First-principles data

## L12 Ni₃Pd
PBE results
magnetic moment per atom: 0.60 μ_B/atom
measured: Ni0.75Pd0.25 (alloy, Fm-3m): saturation moment per atom 0.59 μB